When rhombohedral In<sub>2</sub>MnMoO<sub>6</sub> in R3, #146 is calculated with GGA-PBEsol, the formation energy is -1.58 eV per atom.
We ran GGA-PBEsol on a V<sub>C</sub><sup>×</sup> center (site 3 of 3) in rhombohedral Nb<sub>2</sub>Ti<sub>3</sub>C<sub>5</sub> in R-3m, #166 (supercell of 40 atoms) and found that its density of states within about 0.4 eV of the Fermi level is 0.301 states/eV per atom.
We ran PET-MAD-S 1.6 (machine-learned potential) on a V<sub>Pd</sub><sup>×</sup> center in rhombohedral LaPdAuAg in R3m, #160 (32-atom simulation cell, with respect to the elemental phases) and found that its formation energy is 0.96 eV.
We ran PBEsol+SOC on a 2D form of rhombohedral MgNi<sub>3</sub>F<sub>8</sub> in R-3m, #166 (1L) and found that its largest spin moment on one atom is 1.654 μB and its largest orbital moment on one atom, in size is 0.164 μB.
We ran GGA-PBEsol on a monoclinic Sc<sub>5</sub>HfN<sub>4</sub>(100) slab in C2/m, #12 (13.4 Å slab) and found that its surface energy is 1.24 J/m².
In the lab, BiMnO3 (monoclinic distorted perovskite, C2/c) shows a band gap of 0.9 eV (powder, soft X-ray emission and absorption). We ran HSE on BiMnO3 in Pnma and found that its theoretical band gap is 0.00 eV.
We ran r²SCAN on a Li<sub>Si</sub> center in orthorhombic NbPdSi in Pnma, #62 (Li doping level: 25%) and found that its lattice constant a is 6.461 Å, its lattice constant b is 3.717 Å, its lattice constant c is 7.448 Å, its mean distance from the doped site to its 9 nearest neighbours is 2.585 Å and its change in volume per atom is -1.024 %.
We ran HISS+SOC on a trigonal Nb<sub>2</sub>W<sub>3</sub>Mo<sub>4</sub>(0001) slab in P-3m1, #164 (16.6 Å slab) and found that its density of states within about 0.2 eV of the Fermi level is 0.426 states/eV per atom.
When a N<sub>O</sub> center in tetragonal Na<sub>2</sub>CdTiO<sub>4</sub> in I-4, #82 (1/16 substitution) is calculated with HSE, the theoretical widest gap near the Fermi level is 2.434 eV, the theoretical gap between filled and empty levels is 2.434 eV, the net spin moment of the cell is 1 μB and the largest spin moment on one atom is 0.689 μB.
When a Cu<sub>Pd</sub> center in rhombohedral Mg<sub>4</sub>Pd<sub>3</sub> in R-3, #148 (1/12 substitution) is calculated with HSE (remark: doubtful), the density of states within about 0.4 eV of the Fermi level is 0.321 states/eV per atom.
We ran r²SCAN on the (010) surface of Ca3Ga2Ge2 in Immm (4.4 Å film) and found that its work function is 2.98 eV.
We ran vdW-DF-C09 on a rhombohedral ScZr<sub>3</sub>Ru<sub>4</sub>(10-10) slab in R-3m, #166 (6.6 Å slab) (remark: doubtful: it includes the strain energy of another functional's geometry) and found that its surface energy is 2.88 J/m².
We ran r²SCAN on Rb2NaLaF6 in I4/m, No. 87 (remark: doubtful: it includes the strain energy of another functional's geometry) and found that its formation energy is -3.54 eV per atom.
When the (110) surface of Ti2Ru5Al3 in P2/m (11.1 Å film) is calculated with HISS, the density of states within about 0.2 eV of the Fermi level is 0.275 states/eV per atom.
We ran HSE on an Ir<sub>Rh</sub> center in cubic RhZn<sub>7</sub> in Fm-3m, #225 (1/4 substitution) and found that its density of states within about 0.4 eV of the Fermi level is 0.294 states/eV per atom.
Measurements on CuInS2 (I-42d) find a formation enthalpy of -0.5744 eV/atom. When CuAu-ordered CuInS<sub>2</sub> is calculated with GGA-PBEsol, the formation energy is -0.52 eV per atom.